DFT results

[HSE06@PBE] 1T-HfSe2 [P-3m1]: calculated Eg = 1.02 eV [experiment: band gap = 1.13 eV]
[HSEsol] brookite (titanium dioxide), (010)-oriented surface, t_film = 13.9 Å: calculated Eg = 3.66 eV [experiment: bulk TiO2 (brookite, Pbca): band gap = 3.2 eV (approximate)]
[rSCAN] ordered Na0.25Li0.75I [Pm-3m, No. 221]: calculated Eg = 4.78 eV
[LDA] TiPI [P3m1, No. 156], nanosheet, 1 monolayer: calculated Eg = 0.76 eV
[r2SCAN] CuPt-ordered Ga0.5Al0.5As, (11-20)-oriented surface, t_film = 4.1 Å: calculated Eg = 2.06 eV
[revPBE] alpha-lithium aluminate [R-3m, No. 166]: calculated Eg = 6.25 eV
[HSE06@PBE] ordered WS1.5Se0.5 [Pm, No. 6]: calculated Eg = 1.48 eV
[PBE] TaNbO5 (tantalum niobium oxide) [Pmn2_1, No. 31]: calculated Eg = 2.12 eV
[PBE+U] cuprous oxide [Pn-3m, No. 224], (111)-oriented surface, t_film = 9.9 Å: calculated Eg = 0.70 eV [experiment: bulk Cu2O (Pn-3m): band gap = 2.17 eV (300 K, direct)]
[HSE06@PBE] 3C-gallium phosphide, (110)-oriented surface, t_film = 9.7 Å: calculated Eg = 1.68 eV [experiment: bulk GaP (cubic, F-43m): band gap = 2.26 eV (300 K)]
[RPBE] ordered Hf0.5Zr0.5W2 [F-43m, No. 216]: calculated Eg = 0.00 eV
[PBE+D3] HgCdSeTe [R3m, No. 160], (11-20)-oriented surface, t_film = 8.9 Å: calculated Eg = 1.03 eV
[HSE06@PBE] Rb5H4Cl [I4/mmm, No. 139], (001)-oriented surface, t_film = 12.4 Å: calculated Eg = 3.63 eV
[PBE] GaInPAs [P3m1, No. 156], (11-20)-oriented surface, t_film = 6.1 Å: calculated Eg = 0.81 eV
[BLYP] Sc5InN6 (scandium indium nitride) [C2/m, No. 12]: calculated Eg = 0.54 eV
[PBE] ordered Sn0.5Ge0.5O2 [Cmmm, No. 65], (010)-oriented surface, t_film = 10.0 Å: calculated Eg = 0.81 eV
[PBE+D3(BJ)] InGaSSe [R3m], sheet, 3 layers: calculated Eg = 0.78 eV
[HSE06] Al4C2SO [Pm, No. 6]: calculated Eg = 0.95 eV
[PBEsol] ScInAl2N4 [Imma], (110) surface, 6.5 Å film: calculated Eg = 1.27 eV
[HSE06@PBE] Y3AlO6 (yttrium aluminum oxide) [Cmc2_1, No. 36]: calculated Eg = 6.15 eV
[PBEsol] GaVC2 (gallium vanadium carbide) [R3m, No. 160], (11-20)-oriented surface, t_film = 6.5 Å: calculated Eg = 0.48 eV
[PBE] WC-type tantalum carbide, (11-20)-oriented surface, t_film = 6.0 Å: calculated Eg = 0.00 eV
[HSE06@PBE] HfSn3S8, sheet: calculated Eg = 1.85 eV
[GLLB-SC] W3MoS8 [Cm], sheet, 1 layer: calculated Eg = 2.49 eV [experiment: Mo0.25W0.75S2 (alloy, P63/mmc): band gap = 2.27 eV (1 layer, 300 K, scanning tunnelling spectroscopy)]